Within DFT-r2SCAN, CaPtIn2 [Cmcm] is found to have a volume per atom of 22.7 Å³ per atom.
LiCuBe [Imma] was studied in DFT-PBE, where its volume per atom equals 11.7 Å³ per atom.
LiPt2CuH [P4/mmm] was studied in DFT-r2SCAN, where its volume per atom equals 11.1 Å³ per atom.
HoInO3 [P63cm] was studied in DFT-r2SCAN, where its volume per atom equals 13.8 Å³ per atom.
Within DFT-r2SCAN, LiFeIr2 [P4/mmm] is found to have a volume per atom of 12.6 Å³ per atom.
Within DFT-r2SCAN, CaMnPH [P4/nmm] is found to have a volume per atom of 15.8 Å³ per atom.
Within DFT-PBE, ScTcC2 [R-3m] is found to have a volume per atom of 10.8 Å³ per atom.
Within r2SCAN+rVV10, ZrTaTe6 [P21/m] is found to have a volume per atom of 28.7 Å³ per atom.
CaSbS2I [C2/m] was studied in r2SCAN+rVV10, where its volume per atom equals 28.3 Å³ per atom.
titanite-type CaTiGeO5 [P2_1/c] (no spin) was studied in DFT-r2SCAN, where its volume per atom equals 12.1 Å³ per atom.
Within DFT-r2SCAN, RhTaO4 [I41md] is found to have a volume per atom of 11.2 Å³ per atom.
Within r2SCAN+rVV10, Tl2HgSnS4 [I-42m] is found to have a volume per atom of 25.5 Å³ per atom.
Within DFT-HSE06, CsBiOSe [Cmc2_1] is found to have a volume per atom of 31.1 Å³ per atom.
Within r2SCAN+U, FeRhO3 [R-3] is found to have a volume per atom of 10.5 Å³ per atom.
Within r2SCAN+rVV10, Nb6MoPd [R-3m] is found to have a volume per atom of 17.0 Å³ per atom.
Ba(SH)2 [P21/m] was studied in r2SCAN+rVV10, where its volume per atom equals 22.9 Å³ per atom.
Within r2SCAN+rVV10, CsSrI3 [R-3] is found to have a volume per atom of 52.1 Å³ per atom.
Mn3As2 [P-3m1] was studied in r2SCAN+rVV10, where its volume per atom equals 18.3 Å³ per atom.
Ti3AuB4 [P-6m2] was studied in DFT-r2SCAN, where its volume per atom equals 10.7 Å³ per atom.
Within vdW-DF-cx, PbCdI4 [P2/m] is found to have a volume per atom of 38.5 Å³ per atom.
LiOsAl2 [P4/mmm] was studied in DFT-r2SCAN, where its volume per atom equals 14.0 Å³ per atom.
Within DFT-r2SCAN, Pt4B3 [P-3m1] is found to have a volume per atom of 11.9 Å³ per atom.
Within DFT-r2SCAN, NaAgSe [Pca2_1] is found to have a volume per atom of 24.2 Å³ per atom.
Sc2TcAl [Fm-3m] was studied in r2SCAN+rVV10, where its volume per atom equals 17.8 Å³ per atom.
Within DFT-PBE, ScZr3Cd4 [Im-3m] is found to have a volume per atom of 21.9 Å³ per atom.
Within r2SCAN+rVV10, PbSe [Cmcm] is found to have a volume per atom of 28.4 Å³ per atom. Experimentally, PbSe (Fm-3m) has a volume of 28.67 Å³/atom (298 K, diffraction).
ScTiN2 [R-3m] was studied in DFT-r2SCAN, where its volume per atom equals 10.3 Å³ per atom.
BaSr3Cu8O16 [Cmmm] was studied in DFT-r2SCAN, where its volume per atom equals 14.4 Å³ per atom.
Within DFT-PBEsol, LiSnSb [F-43m] is found to have a volume per atom of 23.4 Å³ per atom.
InAlSe3 [R3m] was studied in DFT-r2SCAN, where its volume per atom equals 26.3 Å³ per atom.
Within DFT-r2SCAN, CsAlTe2 [C2/c] is found to have a volume per atom of 42.1 Å³ per atom.
NiCuSb [P63/mmc] was studied in DFT-r2SCAN, where its volume per atom equals 15.1 Å³ per atom.